Q: What does PET-OMat-S (machine-learned potential) give for Ni₈PtFe₂Mn (space group Pmm2, No. 25)?
A: The V/N is 12 Å^3/atom.

Q: What does rVV10 give for r-BN?
A: The V/N is 9 Å^3/atom.
When BN (F-43m) is measured, the volume is 5.91 Å³/atom (diffraction).

Task: estimate the PET-MAD-S 1.6 (machine-learned potential) result for ZnMgSe₂ (space group P3m1, No. 156) (-0.8% biaxial strain in the (0001) plane).
Answer: V/N 24 Å^3/atom

Q: What does MACE-MPA-0 (machine-learned potential) give for FeYO₃ (space group R3̄, No. 148)?
A: The V/N is 12 Å^3/atom.
In experiments on FeYO3 (Pnma), the volume is 11.19 Å³/atom (diffraction).

Q: What does rVV10 give for In₂Ge₂O₅ (space group P3̄m1, No. 164)?
A: The V/N is 14 Å^3/atom.

Task: estimate the PET-OMat-S (machine-learned potential) result for CoPtGeSi (space group P2₁/m, No. 11).
Answer: V/N 14 Å^3/atom

Q: What does vdW-DF-cx give for GaAgCo (space group P3m1, No. 156) (spins ferromagnetic)?
A: The V/N is 14 Å^3/atom.

Task: estimate the DFT (PBEsol) result for NbScC₂ (space group R3̄m, No. 166) (-1% biaxial strain in the (0001) plane).
Answer: V/N 11 Å^3/atom

Task: estimate the DFT (PBEsol) result for Ir₃CoGe₂Si₂ (space group P4mm, No. 99).
Answer: V/N 14 Å^3/atom

Task: estimate the DFT (r2SCAN) result for CeSrO₃ (space group P3m1, No. 156) (+2.4% biaxial strain in the (0001) plane).
Answer: V/N 16 Å^3/atom

Task: estimate the revTPSS result for Co₃Ru₅MoNb₃ (space group Pmm2, No. 25) (-1% uniaxial strain along [001]).
Answer: V/N 14 Å^3/atom

Q: What does DFT (PBEsol) give for MgK₂H₄ (space group I4/mmm, No. 139)?
A: The V/N is 15 Å^3/atom.
Experiment gives it a volume of 15.82 Å³/atom (diffraction).

Q: What does DFT (PBEsol) give for Hf₂MgO₅ (space group Cmcm, No. 63) (at 5 GPa)?
A: The V/N is 13 Å^3/atom.

Q: What does SevenNet-0 (machine-learned potential) give for C15 Zn₂Hf (space group Fd3̄m, No. 227)?
A: The V/N is 17 Å^3/atom.
Experiment gives it a volume of 16.34 Å³/atom (diffraction).

Q: What does PET-OMAD-S (machine-learned potential) give for Si₂GeO₆ (space group C222, No. 21) (-1% biaxial strain in the (001) plane)?
A: The V/N is 15 Å^3/atom.

Task: estimate the DFT (PBEsol) result for NbYO₄ (space group P2₁, No. 4) (-3% biaxial strain in the (001) plane).
Answer: V/N 11 Å^3/atom
In the lab, unstrained NbYO4 (C2/c) shows a volume of 12.36 Å³/atom (diffraction).

Task: estimate the DFT-LDA result for Zn₂AsBr (space group P3m1, No. 156) (+1.5% biaxial strain in the (11-20) plane).
Answer: V/N 24 Å^3/atom

Task: estimate the SevenNet-l3i5 (machine-learned potential) result for NbTiO₄ (space group Pmn2₁, No. 31) (+2.4% biaxial strain in the (100) plane).
Answer: V/N 12 Å^3/atom

Q: What does PET-OMAD-S (machine-learned potential) give for PdIrGe₂ (space group Pmc2₁, No. 26)?
A: The V/N is 16 Å^3/atom.

Q: What does DFT (PBEsol) give for ThAg₂N₂ (space group P3̄, No. 147) (at 6 GPa)?
A: The V/N is 15 Å^3/atom.

Task: estimate the DFT-LDA result for Ni₃CoSi₈ (space group R3̄m, No. 166).
Answer: V/N 12 Å^3/atom

Q: What does PBE+D3 give for Al₄Sb₃As (space group Amm2, No. 38) (+1.6% biaxial strain in the (001) plane)?
A: The V/N is 29 Å^3/atom.

Q: What does DFT (PBEsol) give for TaVO₄ (space group I4̄m2, No. 119) (-2% biaxial strain in the (110) plane)?
A: The V/N is 12 Å^3/atom.

Task: estimate the PET-OMat-S (machine-learned potential) result for AlInSe₃ (space group P6₃/mmc, No. 194) (at 6 GPa).
Answer: V/N 23 Å^3/atom